First-principles data

Calculations on TlLiNa2F6 in P2_1/c with DFT (r2SCAN) yield a Tl 6s PDOS per atom integrated over occupied states of 0.6, a band center ε_6s − E_VBM of occupied Tl states of -4.35 eV, a Tl 6p PDOS per atom integrated over occupied states of 0.5, a band center ε_6p − E_VBM of occupied Tl states of -2.18 eV, a F 2p PDOS per atom integrated over occupied states of 5.7 and a band center ε_2p − E_VBM of occupied F states of -1.17 eV.

Calculations on AlInPt2Ti2 in P-6m2 with DFT (r2SCAN) yield a formation energy per atom of -0.79 eV atom⁻¹.

Calculations on C14H6K2O18Tb2 in P-1 with r2SCAN+rVV10 yield a cell volume per atom of 11.4 Å^3/atom. When it is measured, the volume is 11.90 Å³/atom (293 K, diffraction).

Calculations on C13H12O6 in P2_1 with r2SCAN+rVV10 shifted to the HSE06 gap yield a n (E ∥ b, λ = 589 nm) of 1.61, a refractive index at 589 nm in a direction 22° from the a axis of 1.70 and an index of refraction at 589 nm for light polarized 30° from the c-axis of 1.81.

Calculations on Sn2Rh2SrBa in P4mm with DFT (r2SCAN) yield an interband imaginary permittivity ε″ at 3 eV of 7.3 and an interband imaginary permittivity ε″ at 5 eV of 4.5.

With DFT (r2SCAN), we obtain for SnAgAu2 in Pmmn a reflectance at 450 nm of 70 %, a reflectance at 550 nm of 70 %, a reflectance at 633 nm of 70 % and a reflectance at 650 nm of 70 %.

Calculations on Cu2BiYO2S2 in P4mm with DFT (r2SCAN) yield a K/μ of 2.31, a longitudinal sound velocity of 4.69 km s⁻¹, a transverse wave speed cT of 2.46 km s⁻¹, an average acoustic velocity of 2.75 km s⁻¹, a T_Debye of 328 K and a glass limit of κ_lat of 0.86 W/mK.

Calculations on C12H12AgK5N2O22S4 in P-1 with r2SCAN+rVV10 yield a silver electric field gradient (Vzz) of -13.4 ×10²¹ V/m², an Ag-site field-gradient asymmetry parameter of 0.78, a nitrogen electric field gradient (Vzz) of -2.19 ×10²¹ V/m², a N-site field-gradient asymmetry parameter of 0.79, an absolute value of the nuclear quadrupole coupling constant of nitrogen of 1.08 MHz and a N NQR frequency ν_NQR (highest line) of 1.02 MHz.

With DFT (r2SCAN), we obtain for La2Rh3Ga5 in Ibam an average QTAIM charge of La of 1.53 e, an average QTAIM charge of Rh of -0.99 e and an average QTAIM charge of Ga of -0.02 e.

Calculations on TiTl2Cl4F2 in C2/m with r2SCAN+rVV10 yield a hole effective mass along [10−1] of 0.69 mₑ, a hole effective mass along b of 2.3 mₑ and an effective mass of holes at 24° to the ab-plane normal of 6.3 mₑ.

Calculations on Bi5Sn2Ba5 in C2/m with r2SCAN+rVV10 yield a density of states at the Fermi level with spin-orbit coupling of 0.34 per eV per atom.

Calculations on ZrBiSi2O8 in I-4m2 with DFT (r2SCAN) yield a free-carrier plasma frequency of 2.37 eV, an RMS Fermi velocity of 3.39 ×10⁵ m/s, a ρ0λ product of 32.0 ×10⁻¹⁶ Ω m², a minimum plasma frequency of 0.29 eV, a ħω_p (max) of 2.89 eV and a resistivity × MFP along the best axis of 21.5 ×10⁻¹⁶ Ω m².

With DFT (r2SCAN), we obtain for LaAlO3 in P-1 an energy separation between the two highest valence bands of 0.00 eV.

Calculations on He in Fm-3m with DFT (r2SCAN) yield a band gap Eg neglecting spin-orbit coupling (r2SCAN) of 18.24 eV.

Calculations on TiHf5 in Imm2 with DFT (r2SCAN) yield a Ti-projected spin moment magnitude from a calculation with spin-orbit coupling of 0.40 μB and a net μ_spin (SOC) of 0.29 μB per formula unit.

Calculations on In3La5S in P-1 with DFT (r2SCAN) yield a cell volume per atom of 31.2 Å^3/atom.

Calculations on Co8BaP4 in I4/m with DFT (r2SCAN) yield a maximum spin moment within an atomic sphere of 1.05 μB and an altermagnetic stabilisation energy, min E_other − min EAM of -30 meV per magnetic atom.

With DFT (r2SCAN), we obtain for Co4Zr2HfAs4 in Pm a hafnium electric field gradient (Vzz) of 7.20 ×10²¹ V/m², a Hf-site field-gradient asymmetry parameter of 0.63, an absolute value of the nuclear quadrupole coupling constant of hafnium of 587 MHz and a Hf NQR frequency ν_NQR (highest line) of 120 MHz.

Calculations on ordered Sr0.5Ca1.5Si in Pmc2_1 with DFT (r2SCAN) yield a shear modulus μ of 24.0 GPa, a Young's modulus E of 59.5 GPa, a Poisson's ratio ν of 0.24, a theoretical density of 2.52 g/cm3, a bulk modulus −V(∂P/∂V) of 38.0 GPa and a universal anisotropy index A^U of 0.18.

With DFT (r2SCAN), we obtain for CuMnSrGe2 in I-4m2 a shear modulus μ of 49.9 GPa, a Young's modulus E of 122 GPa, a Poisson's ratio ν of 0.22, a theoretical density of 6.00 g/cm3, a bulk modulus −V(∂P/∂V) of 72.2 GPa and a universal anisotropy index A^U of 0.18.

Calculations on Rh2RuV in P4/mmm with DFT (r2SCAN) yield a spectral width of the indefinite-permittivity range of 0.00 eV and a ⟨ε2^inter⟩ (800–2500 nm) of 63.

With DFT (r2SCAN), we obtain for Y2ScZnO in P4/mmm an O 2p PDOS per atom integrated over occupied states of 4.9 and a normalized first moment of the occupied O 2p projected density of states about EF of -6.74 eV.

Calculations on C12H18N2O2 in C2/c with r2SCAN+rVV10 yield an average QTAIM atomic volume of C of 8.8 Å³, an average QTAIM atomic volume of H of 5.8 Å³, an average QTAIM atomic volume of O of 17.0 Å³ and an average QTAIM atomic volume of N of 9.7 Å³.

Calculations on MoW2V in P4/mmm with DFT (r2SCAN) yield a density of states at the Fermi level of 0.35 per eV per atom.

With r2SCAN+rVV10, we obtain for the 99Ru Mössbauer spectrum of BaRuAs in P4/nmm a Ru isomer shift relative to Ru metal of -0.52 mm/s, a Ru quadrupole coupling constant of 0.26 mm/s, a ruthenium electric field gradient (Vzz) of 3.31 ×10²¹ V/m² and a Ru-site field-gradient asymmetry parameter of 0.00.

Calculations on Re2AgRbO8 in C2/m with DFT (r2SCAN) yield a Rb 4p PDOS per atom integrated over occupied states of 6.0, a band center ε_4p − E_VBM of occupied Rb states of -8.94 eV, an Ag 4d PDOS per atom integrated over occupied states of 9.9, a band center ε_4d − E_VBM of occupied Ag states of -1.09 eV, a Re 5d PDOS per atom integrated over occupied states of 3.9 and a band center ε_5d − E_VBM of occupied Re states of -5.33 eV.

Calculations on C10H18N2S2 in C2/c with r2SCAN with spin–orbit coupling yield a valence-band spin splitting Δv of 0.00 meV, a spin-splitting coefficient αVB of 0.00 eV Å, a spin splitting ΔCB of 0.00 meV and a spin-splitting strength α in the conduction band of 0.00 eV Å.

With r2SCAN+rVV10, we obtain for Bi2BeK4 in R-3m an average QTAIM charge of K of 0.75 e, an average QTAIM charge of Be of 1.25 e and an average QTAIM charge of Bi of -2.12 e.

Calculations on C8H12CdN10O2 in Cc with r2SCAN+rVV10 yield an energy above the ground-state hull of 193 meV/atom, a cohesion energy of 4.55 eV atom⁻¹ and a theoretical density of 1.97 g/cm3.

With hybrid DFT (HSE06), we obtain for NpYLi2S4 in P2/m a computed smallest direct gap of 1.87 eV.

With r2SCAN+rVV10, we obtain for BaTlI3 in R-3 a nearest-neighbour bond length d(Ba–I) of 3.41 Å and a nearest-neighbour bond length d(Tl–I) of 3.47 Å.

With DFT (r2SCAN), we obtain for SnGa8In3 in R3m a reflectance at 450 nm of 92 %, a reflectance at 550 nm of 92 %, a reflectance at 633 nm of 92 % and a reflectance at 650 nm of 92 %.